Simulation summary

monoclinic Ba2GeBiAs (No. 11) | r²SCAN+rVV10 | states at the Fermi level: 0.13 per eV per atom
orthorhombic SrCo2Al5 (No. 71) | r2SCAN | formation energy: -0.3 eV/atom
monoclinic trinickel tellurate (Ni3TeO6) (No. 14) | HSE06 | calculated least direct gap: 3.48 eV | calculated band gap with spin-orbit coupling: 3.48 eV; vs measured: Ni3TeO6 (R3): optical gap 2.6 eV (roughly, the onset of strong interband transitions, at 4.2 and 300 K, from optical transmittance, on a single crystal), band gap 2.6 eV (single crystal, optical transmittance)
tetragonal La2Co3NiSi4 (No. 115) | r2SCAN | field gradient Vzz (La): -4.43 ×10²¹ V/m² | field gradient's asymmetry (La): 0.13 | quadrupole coupling size (La): 22.1 MHz | highest NQR line (La): 4.72 MHz | field gradient Vzz (Ni): -1.98 ×10²¹ V/m² | field gradient's asymmetry (Ni): 0.21
tetragonal Ti5Ir4Ga (No. 123) | r2SCAN | interband ε2 (0.5 eV): 94 | interband ε2 (0.75 eV): 51 | interband ε2 (1 eV): 34 | interband ε2 (1.25 eV): 27 | interband ε2 (1.5 eV): 19 | interband ε2 (2 eV): 14
LaFeSi (P4/nmm) | r2SCAN | electrons per atom (filled shells, La 5d): 2.4 | band centre from the Fermi level (filled shells, La 5d): -2.11 eV | electrons per atom (filled shells, La 4f): 0.2 | band centre from the Fermi level (filled shells, La 4f): -1.69 eV | electrons per atom (filled shells, Fe 3d): 6.8 | band centre from the Fermi level (filled shells, Fe 3d): -2.51 eV
orthorhombic Cu3SbS3 (No. 19) | r2SCAN | electron density of states mass: 3.0 m_e | effective density of conduction states at 300 K: 1.3e+20 per cm³ | distance to the next conduction band: 0.00 eV | hole mass: 1.5 m_e | hole density of states mass: 1.7 m_e | effective density of valence states at 300 K: 5.8e+19 per cm³
tetragonal La2ScPt4Al3 (No. 115) | r2SCAN | width of hyperbolic range: 0.00 eV | mean interband ε2 from 800 to 2500 nm: 36
monoclinic Ca8Pt2Sn (No. 12) | r2SCAN | nearest neighbours (Ca–Pt): 2.95 Å | nearest neighbours (Ca–Sn): 3.29 Å
monoclinic Cs2PuO2F4 (No. 12) | r²SCAN+U | electrons per atom (filled shells, O 2p): 4.3 | band centre from the valence band top (filled shells, O 2p): -2.51 eV | electrons per atom (filled shells, F 2p): 5.6 | band centre from the valence band top (filled shells, F 2p): -2.09 eV
monoclinic Na2Al2SiS6 (No. 9) | r2SCAN | electron density of states mass: 0.58 m_e | effective density of conduction states at 300 K: 1.1e+19 per cm³ | distance to the next conduction band: 0.41 eV | hole mass: 4.2 m_e | hole density of states mass: 6.6 m_e | effective density of valence states at 300 K: 4.3e+20 per cm³
hexagonal La5ZnSi3 (No. 189) | r2SCAN | mean Bader basin volume (La): 24.8 Å³ | mean Bader basin volume (Zn): 23.2 Å³ | mean Bader basin volume (Si): 33.5 Å³
Sc8Ge3PSe4 (R-3m) | r2SCAN | reflectance (450 nm): 36 % | reflectance (550 nm): 40 % | reflectance (633 nm): 44 % | reflectance (650 nm): 44 %
rhombohedral La2Ag15In2 (No. 166) | r2SCAN | states at the Fermi level: 0.52 per eV per atom
hexagonal Sc2Mn12Si7 (No. 174) | r2SCAN | log moment slope with log volume: 1.36 | hydrostatic bulk modulus: 84.8 GPa
monoclinic RbSnP2S7 (No. 5) | r²SCAN+rVV10 shifted to the HSE06 gap | refractive index at 589 nm (nearly perpendicular to the ab plane): 2.56 | refractive index at 589 nm (along b): 2.83 | refractive index at 589 nm (at 7° from a): 2.94